{"compound": "TiW8", "space_group": "I4/mmm", "method": "r2SCAN meta-GGA", "energy of formation [eV per atom]": -0.06}
{"compound": "pseudobrookite-type magnesium dititanate", "method": "r²SCAN+U", "energy of formation [eV per atom]": -3.27, "lab value": "formation enthalpy -2509 kJ/mol (298 K, NIST-JANAF thermochemical tables)"}
{"compound": "ScV2Al4", "space_group": "I4/mmm", "method": "DFT (PBEsol)", "energy of formation [eV per atom]": -0.35}
{"compound": "germanium diselenide (GeSe2)", "space_group": "Fdd2", "method": "r2SCAN meta-GGA", "energy of formation [eV per atom]": -0.31, "lab value": "GeSe2 (phase not stated): formation enthalpy -93.2 kJ/mol (298.15 K)"}